Computed values

Crystal; Symmetry; Case; Functional; Remark; Result; experiment
NbSSe; -; Ta_Nb in a sheet, 8.33% Ta-doped, at an in-plane biaxial strain of +1%; DFT (PBE); -; "vertical height h between the lowest and highest atoms 3.225 Å; average distance from the dopant site to its 6 nearest neighbors 2.550 Å; relative change in area per atom 0.000 %"; -
TiNb2TaC4; P2/m; -; r2SCAN meta-GGA; -; electronic density of states near the Fermi level (within about 0.4 eV) 0.320 states/eV per atom; -
CoNiSi4; P4/mmm; Ge_Si, doped at 1 in 16, biaxially strained by -1% in the (001) plane; DFT (PBEsol); -; "a-axis lattice constant 3.733 Å; unit-cell edge length c 5.436 Å; average distance from the dopant site to its 4 nearest neighbors 2.338 Å; change in average atomic volume 0.690 %"; -
ScSbTe3; P2/m; isolated sheet, thickness 1 layer; PBE+D3(BJ); -; electron affinity 4.76 eV; -
SrCu4As2; R-3m; -; r2SCAN meta-GGA; -; "a-axis lattice constant 4.161 Å; unit-cell edge length c 23.61 Å"; a = 4.203, c = 23.452 Å (diffraction)
FePbGeTaO6; F-43m; -; RPBE; doubtful: it includes the strain energy of another functional's geometry; E_form -1.35 eV per atom; -
B1 ZrN(110) slab; -; 9.7 Å slab; DFT (PBEsol); -; E_vac − EF 2.77 eV; ZrN (Fm-3m): work function = 3.9 eV
Na3SI; Pm-3m; -; r2SCAN meta-GGA; -; E_form -1.36 eV per atom; -
Sn2S3Te; Ima2; N_S (site 1 of 2), 1 of 12 replaced; DFT (PBE); doubtful; substitution energy E_sub 2.24 eV; -
TiCu(110) slab; P4/mmm; 7.4 Å slab; DFT (PBEsol); doubtful: it includes the strain energy of another functional's geometry; surface energy γ 1.95 J/m²; -
PtPdGeSi; Pmn2_1; -; r2SCAN meta-GGA; -; electronic density of states near the Fermi level (within about 0.4 eV) 0.246 states/eV per atom; -
Sc3In2N5(100) slab; C2/m; 9.2 Å slab; DFT (PBEsol); -; "average nearest-neighbour interatomic distance 2.147 Å; film thickness (nucleus to nucleus) 8.069 Å; shortest interatomic contact 1.997 Å"; -
zinc-blende SiC(110) slab; -; H-terminated 4.6 Å slab; DFT-LDA; doubtful: it includes the strain energy of another functional's geometry; excess energy per unit surface area vs. the bulk and free H2 molecules -0.183 J/m²; -
In4AsP3; P-43m; -; MACE-MPA-0 (machine-learned potential); -; bulk elastic modulus 65 GPa; -
Sc2BC2; I4/mmm; -; DFT-LDA; -; electronic density of states near the Fermi level (within about 0.4 eV) 0.372 states/eV per atom; -
InGaTe2; P-6m2; neutral In-on-Te antisite (next to 3 Ga), 32-atom cell, from the pure elements; DFT-LDA; doubtful: it includes the strain energy of another functional's geometry; formation enthalpy 1.85 eV; -